Computed values

- Cd3Se2Te (Immm): DFT-PBEsol volume 24.0 Å³ per atom
- trigonal MoSnS₂Se₂ (P3m1): DFT (LDA) volume 20.2 Å³ per atom
- theta-Al₂O₃, (001) plane strained biaxially by -0.8%: CHGNet 0.3.0 (machine-learned potential) volume 9.6 Å³ per atom [experiment: unstrained Al2O3 (C2/m): volume = 9.37 Å³/atom (diffraction)]
- trigonal TaSiC₂ (P3m1): DFT-PBE volume 12.6 Å³ per atom
- monoclinic TaInAs₂I₂ (Pm), under 1 GPa: PET-MAD-S 1.6+D3(BJ) (machine-learned potential) volume 27.1 Å³ per atom
- monoclinic Ga₃Sc₄BN₈ (Pm): DFT-PBE volume 12.4 Å³ per atom
- Zr2SnPtS8 (C2/m), C2/m order with 67% unlike pairs: PET-OMat-S (machine-learned potential) volume 23.1 Å³ per atom
- orthorhombic TaAlO₄ (Pbcn), (010) plane strained biaxially by -1%: PET-MAD-S 1.6 (machine-learned potential) volume 9.9 Å³ per atom [experiment: unstrained TaAlO4 (Pbcn): volume = 10.06 Å³/atom (diffraction)]